First-principles data

PET-OMat-S (machine-learned potential) predicts that Al1 Ce2 Fe1 O6 in P4/mmm, no. 123 has a c44 of 86.60 GPa, a Hill-averaged Poisson ratio of 0.176, a polycrystalline longitudinal elastic wave velocity v_l of 5.860 km/s, a transverse acoustic velocity v_T in polycrystalline form of 3.674 km/s and an elastic Debye temperature θ_D of 535.6 K. PBE predicts that ordered YIn0.5Ga2.5 in I4/mmm, no. 139 (constrained to the Y2Al5In lattice) has a c44 of 31.67 GPa, a Hill-averaged Poisson ratio of 0.290, a polycrystalline longitudinal elastic wave velocity v_l of 4.138 km/s, a transverse acoustic velocity v_T in polycrystalline form of 2.250 km/s and an elastic Debye temperature θ_D of 274.1 K. r2SCAN predicts that NbP in I41md has a c44 of 96.90 GPa, a Hill-averaged Poisson ratio of 0.266, a polycrystalline longitudinal elastic wave velocity v_l of 7.276 km/s, a transverse acoustic velocity v_T in polycrystalline form of 4.106 km/s and an elastic Debye temperature θ_D of 538.4 K. In experiments on it, the C44 is 109 GPa (tetragonal non-centrosymmetric, single crystal, 77 K, ultrasound pulse-echo). SCAN predicts that Al3 Bi1 P1 Sb1 in P3m1, no. 156 has a c44 of 28.91 GPa, a Hill-averaged Poisson ratio of 0.266, a polycrystalline longitudinal elastic wave velocity v_l of 4.777 km/s, a transverse acoustic velocity v_T in polycrystalline form of 2.697 km/s and an elastic Debye temperature θ_D of 297.7 K. SevenNet-l3i5 (machine-learned potential) gives C1 Hf2 N2 Zr2 in R3m, no. 160 a c44 of 70.38 GPa, a Hill-averaged Poisson ratio of 0.313, a polycrystalline longitudinal elastic wave velocity v_l of 5.746 km/s, a transverse acoustic velocity v_T in polycrystalline form of 2.996 km/s and an elastic Debye temperature θ_D of 413.2 K. PBE+D3(BJ) predicts that S1 Sb2 Se1 Te1 in R3m, no. 160 has a c44 of 27.54 GPa and a Hill-averaged Poisson ratio of 0.241. PET-OMAD-S+D3(BJ) (machine-learned potential) gives ordered InTe0.25Se0.25S0.5 in P3m1, no. 156 a c44 of 11.02 GPa. PET-OMat-S (machine-learned potential) predicts that Mn4CoPtNi2 in P4mm has a c44 of 102.0 GPa. PET-OMat-S (machine-learned potential) gives Al1 C1 Hf1 W1 in P-6m2, no. 187 a c44 of 126.2 GPa. EAM (force field) predicts that Al2 Cu1 Ti1 in R3m, no. 160 has a c44 of 27.38 GPa, a Hill-averaged Poisson ratio of 0.333, a polycrystalline longitudinal elastic wave velocity v_l of 5.372 km/s, a transverse acoustic velocity v_T in polycrystalline form of 2.686 km/s and an elastic Debye temperature θ_D of 356.6 K. Stillinger-Weber (force field) gives ordered HgS0.2Te0.8 in R3m, no. 160 a c44 of 13.96 GPa, a Hill-averaged Poisson ratio of 0.350, a polycrystalline longitudinal elastic wave velocity v_l of 2.879 km/s, a transverse acoustic velocity v_T in polycrystalline form of 1.384 km/s and an elastic Debye temperature θ_D of 146.3 K. MACE-MPA-0 (machine-learned potential) gives Hf4 Mo1 N5 in R-3m, no. 166 a c44 of 139.7 GPa, a Hill-averaged Poisson ratio of 0.319, a polycrystalline longitudinal elastic wave velocity v_l of 5.737 km/s, a transverse acoustic velocity v_T in polycrystalline form of 2.958 km/s and an elastic Debye temperature θ_D of 437.4 K. PET-OMat-S+D3(BJ) (machine-learned potential) gives ZnSiN2 in R3m a c44 of 77.04 GPa. SevenNet-l3i5 (machine-learned potential) gives Sr2NbTiO6 in P4/mmm a c44 of 67.26 GPa. revPBE gives Al1 In2 O4 Sc1 in P-3m1, no. 164 (remark: doubtful) a c44 of 35.23 GPa, a Hill-averaged Poisson ratio of 0.281, a polycrystalline longitudinal elastic wave velocity v_l of 5.939 km/s, a transverse acoustic velocity v_T in polycrystalline form of 3.276 km/s and an elastic Debye temperature θ_D of 453.3 K. PET-OMat-S (machine-learned potential) gives In1 N3 Y2 in I4/mmm, no. 139 a c44 of 101.7 GPa. PBEsol predicts that Hg6 S5 Se1 in P-4m2, no. 115 (constrained to the Cd6S5Se lattice) (remark: doubtful) has a c44 of 19.88 GPa, a Hill-averaged Poisson ratio of 0.411, a polycrystalline longitudinal elastic wave velocity v_l of 3.250 km/s, a transverse acoustic velocity v_T in polycrystalline form of 1.261 km/s and an elastic Debye temperature θ_D of 145.1 K. rVV10 gives ordered MoS0.75Te1.25 in P3m1, no. 156 a c44 of 15.51 GPa. LDA gives Sc2 Sn1 Te4 in R-3m, no. 166 a c44 of 16.03 GPa and a Hill-averaged Poisson ratio of 0.265. AM05 predicts that Ag1 Hg1 Na1 Te2 in P-4m2, no. 115 (remark: doubtful) has a c44 of 11.13 GPa, a Hill-averaged Poisson ratio of 0.376, a polycrystalline longitudinal elastic wave velocity v_l of 2.811 km/s, a transverse acoustic velocity v_T in polycrystalline form of 1.252 km/s and an elastic Debye temperature θ_D of 136.2 K. SevenNet-l3i5 (machine-learned potential) predicts that ordered HgSe0.75Te0.25 in P3m1, no. 156 (constrained to the Cd4Se3Te lattice) has a c44 of 8.31 GPa, a Hill-averaged Poisson ratio of 0.404, a polycrystalline longitudinal elastic wave velocity v_l of 2.707 km/s, a transverse acoustic velocity v_T in polycrystalline form of 1.086 km/s and an elastic Debye temperature θ_D of 115.9 K. MACE-MPA-0 (machine-learned potential) gives Cl1 I2 K3 in P-3m1, no. 164 a c44 of 8.93 GPa, a Hill-averaged Poisson ratio of 0.277, a polycrystalline longitudinal elastic wave velocity v_l of 2.832 km/s, a transverse acoustic velocity v_T in polycrystalline form of 1.573 km/s and an elastic Debye temperature θ_D of 151.2 K. PBEsol predicts that ordered Ga0.75In0.25Sb in R3m, no. 160 (remark: doubtful: the cell isn't fully relaxed) has a c44 of 23.71 GPa. MACE-MPA-0 (machine-learned potential) predicts that Cr2 Hf2 N5 Nb1 in R3m, no. 160 has a c44 of 136.6 GPa, a Hill-averaged Poisson ratio of 0.303, a polycrystalline longitudinal elastic wave velocity v_l of 6.240 km/s, a transverse acoustic velocity v_T in polycrystalline form of 3.317 km/s and an elastic Debye temperature θ_D of 505.9 K.